With PET-MAD-S 1.6 (machine-learned potential), we obtain for AgAuTl2Te8 (P-1, no. 2) (remark: without LO-TO splitting) a top optical phonon of 168 cm⁻¹.
With PBEsol+SOC, we obtain for SrCo3B (Imma, no. 74) a net moment of 0.68 μB per atom.
Calculations on indium monosulfide (I4/mmm, no. 139) with PET-OMat-S (machine-learned potential) yield a volume of 22.9 Å³ per atom. As measured, InS (Pnnm) has a volume of 23.29 Å³/atom (diffraction).
Calculations on TiFePtNi (P4mm, no. 99) (same cell size and shape as MnFePtNi) with rSCAN yield a net moment of 0.68 μB per atom.